Computed values

## InAlN2 (space group P3m1), -0.5% biaxial strain in the (0001) plane
GGA-PBEsol results
remark: doubtful
low-frequency dielectric constant: 10.8

## InTe (space group Fm-3m), at 6 GPa
PET-OMat-S (machine-learned potential) results
average volume per atom: 27.9 Å3/atom
experimental value: InTe (Fm-3m) at ambient pressure: volume = 29.22 Å³/atom (diffraction)

## CdMg2O4Sn (space group Pm, No. 6), at 2 gigapascals
rev-vdW-DF2 results
directional harmonic mean hole mass ⟨1/mh*⟩⁻¹: 0.534 mₑ

## Al3Ga2InN6 (space group Cm, No. 8), +3% uniaxial strain parallel to [100]
GGA-PBEsol results
unit-cell parameter a: 5.716 Å
cell parameter along the b axis: 9.516 Å
lattice parameter c: 5.139 Å
mass density: 4.982 g/cc
mean nearest-neighbour (NN) spacing: 1.928 Å
shortest bond length from Ga to its first coordination sphere: 1.960 Å

## AsBiLaMn (space group I4/mmm, No. 139)
PET-OMat-S (machine-learned potential) results
min. optical phonon freq. at Γ (imag. as negative): 54.35 1/cm

## GeS2 (space group Ibam), +1.2% biaxial strain in the (001) plane
r²SCAN+D3(BJ) results
directional harmonic mean hole mass ⟨1/mh*⟩⁻¹: 1.971 mₑ
energy relative to the unstrained structure: 0.513 meV atom⁻¹
average in-plane stress (tensile positive): 0.255 GPa

## BiCdLi (space group P4/nmm, No. 129)
PET-OMat-S (machine-learned potential) results
elastic modulus C11: 53.28 GPa
elastic modulus C12: 37.03 GPa
elastic modulus C13: 20.86 GPa
elastic modulus C33: 49.96 GPa
elastic modulus C44: 0.00 GPa

## ordered GdGa1.5Al3.5 (space group P6322, No. 182)
PBE+U results
ΔHf: -0.25 eV per atom

## ordered PbS0.5Se0.5, nanosheet, +4% uniaxial strain along the shortest lattice vector
GGA-PBEsol results
energy relative to the unstrained structure: 7.922 meV atom⁻¹
uniaxial stress (tension positive): 1.434 N/m

## Al3AsB3N5 (space group P3m1, No. 156), fixed Ga3B3N5As cell
rev-vdW-DF2 results
mean nearest-neighbour (NN) spacing: 1.738 Å
mean first-shell distance at the Al site: 1.823 Å

## ordered Cd0.5Zn0.5Se (space group P3m1, No. 156)
PBE0@PBE results
calculated electronic band gap: 2.34 eV
experimental value: Cd0.5Zn0.5Se (alloy, F-43m): band gap = 2.1 eV (experimental value quoted from Adachi's 2009 compilation)

## cuprous oxide (Cu2O) (space group Pn-3m, No. 224), +1.5% uniaxial strain parallel to [111]
GW (G₀W₀@PBE) results
remark: doubtful: the result may have an error that comes from the set-up or the analysis
calculated electronic band gap: 1.06 eV
experimental value: unstrained Cu2O (cuprite, Pn-3m): band gap = 2.2 eV

## cubic strontium titanate, at 7.5 gigapascals
r2SCAN meta-GGA results
conduction-band effective mass: 0.60 mₑ
experimental value: SrTiO3 (Pm-3m): electron mass = 1.5 mₑ (a cyclotron mass, at a low temperature, by quantum oscillations, on electron-doped single crystals)

## germanium carbide (GeC), nanosheet, +1.6% uniaxial strain along the shortest lattice vector
GFN1-xTB (tight binding) results
energy relative to the unstrained structure: 4.244 meV atom⁻¹
uniaxial stress (tension positive): 1.824 N/m

## PtSe2, sheet, +0.5% uniaxial strain in its plane, at right angles to a shortest lattice vector
GFN1-xTB (tight binding) results
min. optical phonon freq. at Γ (imag. as negative): 145.2 1/cm

## ordered Sn0.3Si0.7 (space group R3m, No. 160), ε_biax = +1.5% in the (0001) plane
GGA-PBEsol results
average volume per atom: 24.6 Å3/atom